Simulation summary

crystal & space group & case & experimental value & method & result \\
\hline
MoRu3 & P63/mmc, #194 & - & - & r²SCAN & cell parameter a 5.460 Å; lattice parameter c 4.328 Å; D_calc 11.86 g/cc; average nearest-neighbor distance 2.677 Å; shortest Ru–X distance (X in the first shell) 2.677 Å; largest Ru–ligand distance in the first coordination shell 2.732 Å \\
stannite Cu2CdSnSe4 & I-42m & at 1 GPa & Cu2CdSnSe4 (stannite, I-42m) at ambient pressure: a = 5.829, c = 11.404 Å (ceramic, 300 K, powder XRD); Cu2CdSnSe4 (tetragonal, I-42m) at ambient pressure: density = 5.76 g/cm³ & r²SCAN & cell parameter a 5.826 Å; lattice parameter c 11.41 Å; D_calc 5.782 g/cc; average nearest-neighbor distance 2.459 Å; shortest Se–X distance (X in the first shell) 2.408 Å; largest Se–ligand distance in the first coordination shell 2.650 Å \\
Fe2PBr & R-3m & - & - & GGA-PBEsol & cell parameter a 3.411 Å; lattice parameter c 17.18 Å; D_calc 6.404 g/cc; average nearest-neighbor distance 2.322 Å; shortest Br–X distance (X in the first shell) 2.769 Å; largest Br–ligand distance in the first coordination shell 2.769 Å \\
MnFe2Co & C2/m, #12 & -1.2% [100] uniaxial strain & - & GGA-PBE & cell parameter a 8.422 Å; b-axis lattice constant 4.014 Å; lattice parameter c 5.687 Å; D_calc 8.256 g/cc; average nearest-neighbor distance 2.432 Å; shortest Mn–X distance (X in the first shell) 2.427 Å \\
Mn2SO4F2 & C2/c & - & - & PBE+U & cell parameter a 12.18 Å; b-axis lattice constant 4.466 Å; lattice parameter c 8.075 Å; conventional-cell β 114.4 degrees \\
MoWN2 & P3m1 & - & - & GGA-PBE & cell parameter a 2.857 Å; lattice parameter c 22.95 Å; D_calc 12.60 g/cc; average nearest-neighbor distance 2.178 Å \\
Li3PS2Se2 & Fmm2, #42 & - & - & GGA-PBE & cell parameter a 9.013 Å; b-axis lattice constant 9.185 Å; lattice parameter c 8.461 Å; D_calc 2.597 g/cc; average nearest-neighbor distance 2.272 Å; shortest P–X distance (X in the first shell) 2.069 Å \\
Fe4SnGe7 & Amm2 & +1% biaxial strain in the (100) plane & - & GGA-PBEsol & cell parameter a 4.906 Å; b-axis lattice constant 8.482 Å; lattice parameter c 8.401 Å; D_calc 8.081 g/cc; average nearest-neighbor distance 2.509 Å; shortest Sn–X distance (X in the first shell) 2.633 Å \\
Ni2Ag3Cu2Ga & Pmmm, #47 & 9 GPa & - & GGA-PBE & cell parameter a 3.754 Å; b-axis lattice constant 3.960 Å; lattice parameter c 7.174 Å; D_calc 9.931 g/cc; average nearest-neighbor distance 2.574 Å; shortest Cu–X distance (X in the first shell) 2.581 Å \\
Ti4AlC2Sn & P-6m2, #187 & - & - & GGA-PBEsol & cell parameter a 3.090 Å; lattice parameter c 13.63 Å; D_calc 5.321 g/cc; average nearest-neighbor distance 2.305 Å; shortest Sn–X distance (X in the first shell) 2.934 Å; largest Sn–ligand distance in the first coordination shell 3.090 Å \\
CaCo2O4 & Pnma & -0.5% uniaxial strain along [100] & CaCo2O4 (Pnma): a = 8.789, b = 2.901, c = 10.282 Å (powder X-ray diffraction, on the paper's own axes) & r²SCAN & cell parameter a 8.736 Å; b-axis lattice constant 2.907 Å; lattice parameter c 10.28 Å; D_calc 5.646 g/cc; average nearest-neighbor distance 1.971 Å; shortest Ca–X distance (X in the first shell) 2.321 Å \\
WMoSe4 & - & two-dimensional (2D) nanosheet & - & GGA-PBE & cell parameter a 3.319 Å; b-axis lattice constant 5.749 Å; average nearest-neighbor distance 2.543 Å; vertical height h between the lowest and highest atoms 3.349 Å; shortest W–X distance (X in the first shell) 2.541 Å; largest W–ligand distance in the first coordination shell 2.546 Å \\